Simulation summary

| Formula | Space group | System | Method | Remark | Result | experiment |
|---|---|---|---|---|---|---|
| MgP2 | I4122 | temperature: 300 | Boltzmann equation in PET-MAD, on a structure that the potential relaxed and DFT didn't | - | relative weight of the Wigner coherence term in κ_lat at 300 K (BTE with an ML interatomic potential) 1.02 %; four-phonon scattering fraction for heat-carrying phonons at 300 K (BTE, MLIP) 7.7 %; κ-weighted median phonon MFP (MLIP, BTE, 300 K) 53.8 nm; κL along a at 300 K (MLIP, BTE) 8.58 W/(m K); lattice thermal conductivity along the b axis at 300 K from the Boltzmann transport equation with a machine-learning potential 8.58 W/(m K); c-axis phonon thermal conductivity κph at T = 300 K (Boltzmann transport equation, MLFF) 15.04 W/(m K) | - |
| cubic PbHg₃Ti₄O₁₂ | Im-3, No. 204 | - | DD-r2SCANH with spin-orbit coupling | - | theoretical band gap 2.91 eV | band gap 2.12 eV (cubic A-site-ordered quadruple perovskite, powder, UV-Vis-NIR absorption) |
| rhombohedral lead titanium oxide | R3m, No. 160 | - | r2SCANh | - | total magnetic moment per atom 0.00 Bohr magnetons per atom | - |
| rhombohedral Ni₁₂Be₇ | R-3, No. 148 | - | r2SCAN | - | max. atomic moment 0.28 μ_B; spontaneous magnetization 0.16 T; magnitude of the spin polarization at the Fermi level 46 %; energy of the lowest non-ferromagnetic order relative to the ferromagnetic state 4 meV per magnetic atom | - |
| monoclinic LiHgTiNbO₆(010) | Pc, No. 7 | - | r2SCAN | - | VBM depth below vacuum 7.00 eV | - |
| rhombohedral NaAg₃Sc₄S₈ | R-3m, No. 166 | - | r2SCAN | - | K0 76 GPa | - |
| orthorhombic Fe₂MoO₆ | Pbcn, No. 60 | - | r2SCAN+U | - | modulus of rigidity 58 GPa; Young's modulus of elasticity 159 GPa | - |
| orthorhombic indium antimonate | Cmmm, No. 65 | - | r2SCAN+rVV10 with independent particles and HSE06's gap, where absorption reaches 1 per μm | 0.77 eV above the gap | photon energy at which the absorption coefficient reaches 1 μm⁻¹ 3.32 eV | - |